PBE+D3 predicts that InTe in P63/mmc (-2.4% biaxial strain in the (0001) plane) (remark: without LO-TO splitting) has a highest optical phonon frequency at Γ of 214 cm^-1.
DFT-PBEsol gives NiCo2S4 (nickel cobalt sulfide) in Fd-3m an a-axis lattice constant of 9.196 Å, a theoretical density of 5.207 g cm⁻³, an average distance from each atom to its closest neighbor of 2.159 Å, a distance from sulfur to the closest atom in its first coordination shell of 2.136 Å and a longest S–X distance (X = first-shell neighbor) of 2.219 Å. Experiment gives it a = 9.387 Å (X-ray powder diffraction).
DFT (LDA) gives cubic strontium titanate (under biaxial strain of +2% in the (001) plane) a theoretical density of 5.141 g cm⁻³, an average distance from each atom to its closest neighbor of 2.100 Å, a distance from oxygen to the closest atom in its first coordination shell of 1.910 Å, a longest O–X distance (X = first-shell neighbor) of 1.969 Å and a perpendicular strain ε_⊥ along the (001) normal of -1.080 %. Measurements on unstrained SrTiO3 (Pm-3m) find a density of 5.13 g/cm³ (specific gravity).
MACE-MPA-0 (machine-learned potential) gives SrPbHf2O6 in P4/mmm (remark: without LO-TO splitting) a highest optical phonon frequency at Γ of 769 cm^-1.
DFT-PBEsol predicts that K2Ni3SbO8 in R-3m has an average volume per atom of 12.6 A^3/atom.
DFT (LDA) predicts that wurtzite SiGe in P63mc (remark: without LO-TO splitting) has a highest optical phonon frequency at Γ of 409 cm^-1. As measured, Si0.5Ge0.5 (diamond-type random alloy, Fd-3m) has a highest zone-centre phonon of 490 cm⁻¹ (film, 300 K, Raman scattering).
rev-vdW-DF2 gives Sn2O3H2 in R-3 (remark: doubtful: the cells may differ in a second way, such as a distortion that only some of them made, so their differences needn't come from the stated change) an average volume per atom of 13.3 A^3/atom.
DFT-PBEsol predicts that ordered Ta0.5Nb0.5N in P-6 (under biaxial strain of -1% in the (0001) plane) has an a-axis lattice constant of 5.137 Å, a lattice parameter c of 5.817 Å, a theoretical density of 11.31 g cm⁻³, an average distance from each atom to its closest neighbor of 2.063 Å, a distance from niobium to the closest atom in its first coordination shell of 2.027 Å and a longest Nb–X distance (X = first-shell neighbor) of 2.158 Å.
DFT-PBE gives Zn2SeTe in R3m an average volume per atom of 26.8 A^3/atom.
CHGNet 0.3.0 (machine-learned potential) gives rhombohedral antimony (under biaxial strain of -1% in the (0001) plane) an elastic strain energy of -0.499 meV/atom and an avg. in-plane stress (+ = tension) of -0.301 GPa.
SevenNet-0 (machine-learned potential) gives LiAgF2 in C2/m a relative energy E_rel (reference: Cm structure) of -36.70 meV/atom.
MACE-MPA-0 (machine-learned potential) predicts that HfAlC2 in R-3m (+2% biaxial strain in the (0001) plane) has an elastic strain energy of 12.96 meV/atom and an avg. in-plane stress (+ = tension) of 8.981 GPa.
DFT-PBEsol gives 39R-silicon carbide (+2.25% [0001] uniaxial strain) an a-axis lattice constant of 3.075 Å, a lattice parameter c of 100.4 Å, a theoretical density of 3.157 g cm⁻³, an average distance from each atom to its closest neighbor of 1.892 Å, a distance from silicon to the closest atom in its first coordination shell of 1.891 Å and a longest Si–X distance (X = first-shell neighbor) of 1.926 Å. Experiment gives unstrained SiC (33R, R3m) a = 3.073, c = 82.96 Å. Experiment gives unstrained SiC (α, P63mc) a density of 3.2 g/cm³ (ceramic, sintered).
optB88-vdW predicts that ZrSi3O8 in C2 (remark: doubtful) has an effective mass of electrons of 0.81 m_e.
PBE+D3(BJ) gives GaB2P3 in Cmc2_1 (under biaxial strain of +1.2% in the (100) plane) an elastic strain energy of 4.240 meV/atom and an avg. in-plane stress (+ = tension) of 3.845 GPa.
DFT-PBE predicts that a 2D slab of HfTiSiGeTe8 has an a-axis lattice constant of 3.957 Å, a b-axis length of 10.92 Å, an average distance from each atom to its closest neighbor of 2.713 Å and a vertical height h between the lowest and highest atoms of 7.268 Å.
SCAN gives Li8GeO6 in P6_3cm a computed band gap E_g of 4.18 eV.
DFT-PBE predicts that ScGe2SbTe5 in P3m1 has a hole effective mass (harmonic mean over directions) of 0.132 m_e.
GLLB-SC gives K3PBr6 in Fm-3m (under 1 GPa) a computed E_g^dir of 4.023 eV.
DFT-PBE predicts that W5Mo2 in Fmmm (under biaxial strain of +3% in the (001) plane) has an a-axis lattice constant of 3.274 Å, a b-axis length of 4.628 Å, a lattice parameter c of 30.72 Å, a theoretical density of 15.86 g cm⁻³, an average distance from each atom to its closest neighbor of 2.735 Å and a distance from molybdenum to the closest atom in its first coordination shell of 2.731 Å.
DFT (LDA) gives Mn2Sb2O5 in P-3m1 a maximum spin magnetic moment on a single atom of 4.276 μ_B.
r2SCAN+rVV10 predicts that Ca3MnO4 in P4/mmm (remark: not the ground state) has a formation enthalpy of -2.91 eV per atom.
DFT-HSE06 predicts that Ga5InAs6 in P3m1 has a computed E_g^dir of 0.887 eV.
DFT-PBEsol predicts that AlGaB2N4 in Amm2 (-1% [001] uniaxial strain) has a minimum optical phonon frequency ω_min at the Γ point (imaginary modes negative) of 199.0 cm^-1, a one-third of the trace of the high-frequency dielectric tensor of 5.136 and a directionally averaged long-wavelength refractive index of 2.266.